Computed values

- delta-TiH2 [Fm-3m]: revTPSS volume 7 Å³/atom [experiment: volume 7.25 Å³/atom (diffraction)]
- C15 ZrCo2 [Fd-3m]: DFT (PBEsol) lattice constant a 6.804 Å [experiment: a = 6.9 Å (C15)]